Calculated properties

Calculations on FeIn(BO3)2 (space group R-3) with HSE06 yield a calculated minimum direct band gap of 3.73 eV and a calculated energy gap including spin-orbit interaction of 3.72 eV.
With HSE06, we obtain for TlY3O6 (space group Ia-3) a calculated minimum direct band gap of 2.81 eV, a crystal density of 6.34 g/cm^3 and an energy relative to competing phases of 22 meV/atom.
Calculations on strontium zincate (space group Pnma) with HSE06 yield a calculated minimum direct band gap of 3.85 eV and a calculated energy gap including spin-orbit interaction of 3.85 eV. In the lab, SrZnO2 (Pnma) shows a band gap of 3.95 eV (nanostructure, optical absorption edge).
With HSE06, we obtain for NaSbSe2 (space group R-3m) a calculated minimum direct band gap of 1.41 eV and a calculated energy gap including spin-orbit interaction of 1.08 eV. As measured, NaSbSe2 (Fm-3m) has a band gap of 1.3 eV (298 K, approximate).
Calculations on Mg4Ti5NbO16 (space group P1) with HSE06 yield a calculated minimum direct band gap of 0.17 eV.
Calculations on Li2CoAlO4 (space group C2/m) with HSE06 yield a calculated minimum direct band gap of 4.56 eV.
With HSE06, we obtain for Hg3ZnS4 (space group P-43m) a calculated minimum direct band gap of 1.04 eV.
Calculations on monoclinic terbium oxide hydroxide with HSE06 (remark: 4f levels left out) yield a calculated minimum direct band gap of 5.65 eV.
With HSE06, we obtain for LN-type zinc metatitanate a calculated minimum direct band gap of 4.70 eV, a crystal density of 5.23 g/cm^3 and an energy relative to competing phases of 53 meV/atom. Experiment gives ZnTiO3 (R-3) a band gap of 3.1 eV and a density of 5.12 g/cm³ (298 K).
With HSE06, we obtain for Ti6Ga2O (space group Fm-3m) a calculated minimum direct band gap of 0.37 eV and a calculated energy gap including spin-orbit interaction of 0.31 eV.
Calculations on B2CS (space group I-42d) with HSE06 yield a calculated minimum direct band gap of 2.22 eV.
With PBE0, we obtain for tetrarooseveltite (bismuth orthoarsenate) a calculated minimum direct band gap of 5.30 eV, a crystal density of 7.64 g/cm^3 and an energy relative to competing phases of 14 meV/atom. Experimentally, it has a density of 7.64 g/cm³ (tetrarooseveltite, scheelite type, from X-ray cell).
With r2SCANh, we obtain for sphalerite (zinc monosulfide) a calculated minimum direct band gap of 3.37 eV, a crystal density of 4.13 g/cm^3 and an energy relative to competing phases of -620 meV/atom. In experiments on it, the band gap is 3.6 eV (sphalerite, at Γ) and the density is 4.09 g/cm³ (sphalerite).
With HSE06, we obtain for Ba3Er2O5I2 (space group I4/mmm) (remark: 4f levels left out) a calculated minimum direct band gap of 5.04 eV.
Calculations on cubic perovskite strontium titanium trioxide with HSE06 yield a calculated minimum direct band gap of 3.73 eV, a crystal density of 5.16 g/cm^3 and an energy relative to competing phases of -35 meV/atom. As measured, it has a smallest direct gap of 3.75 eV (cubic perovskite) and a density of 5110 kg/m³ (298 K).
With HSE06, we obtain for ZrV2O7 (space group Pa-3) a calculated minimum direct band gap of 4.18 eV, a crystal density of 2.88 g/cm^3 and an energy relative to competing phases of -75 meV/atom. In the lab, ZrV2O7 (Pa-3) shows an optical gap of 2.05 eV (ceramic, 298 K, UV-vis absorption) and a density of 3.0223 g/cm³ (cubic, ceramic, 300 K, XRD Rietveld refinement).
Calculations on Fe2(C2O4)(HPO4)2·2H2O (space group P-1) with r2SCAN+U+rVV10 yield a calculated minimum direct band gap of 3.00 eV.
With HSE06, we obtain for Cd(H2PO3)2·H2O (space group P-1) a calculated minimum direct band gap of 7.02 eV.
With HSE06, we obtain for K3TeCl (space group P2_1/m) a calculated minimum direct band gap of 2.31 eV.
Calculations on Pr3OsO7 (space group Cmcm) with HSE06 (remark: 4f levels left out) yield a calculated minimum direct band gap of 2.48 eV and a calculated energy gap including spin-orbit interaction of 2.14 eV.
Calculations on PbGa2I6 (space group R3) with HSE06 yield a calculated minimum direct band gap of 2.88 eV.
Calculations on rock-salt MgSe (space group Fm-3m) with HSE06 yield a calculated minimum direct band gap of 3.59 eV and a calculated energy gap including spin-orbit interaction of 2.52 eV. When MgSe (zinc blende, F-43m) is measured, the band gap is 4.05 eV (300 K).
Calculations on orthorhombic perovskite lanthanum gallium oxide with HSE06 yield a calculated minimum direct band gap of 5.51 eV. As measured, it has a band gap of 4.4 eV (orthorhombic perovskite).
Calculations on potassium trifluorochromate(II) (space group C2/m) with r2SCAN+U yield a calculated minimum direct band gap of 2.13 eV.
Calculations on KFeSiO4 (space group P31c) with HSE06 yield a calculated minimum direct band gap of 4.68 eV, a crystal density of 2.85 g/cm^3 and an energy relative to competing phases of -35 meV/atom.
With HSE06, we obtain for copper(II) tetracyanidoborate (space group C2/m) a calculated minimum direct band gap of 4.82 eV.
Calculations on Mg2TeO5 (space group C2/c) with HSE06 yield a calculated minimum direct band gap of 4.56 eV and a calculated energy gap including spin-orbit interaction of 4.41 eV.
Calculations on AgCuZnSnTe4 (space group I-4) with r2SCANh yield a calculated minimum direct band gap of 0.48 eV and a crystal density of 5.94 g/cm^3.
Calculations on dilead trioxide (space group P2_1/c) with HSE06 yield a calculated minimum direct band gap of 2.17 eV.
Calculations on Al2Te2Se (space group Imm2) with r2SCAN+rVV10 yield a calculated minimum direct band gap of 2.24 eV.
With HSE06, we obtain for Pb4Bi2S7 (space group Cmcm) a calculated minimum direct band gap of 1.08 eV.
Calculations on sodium orthoplumbate (space group P-1) with HSE06 yield a calculated minimum direct band gap of 2.82 eV.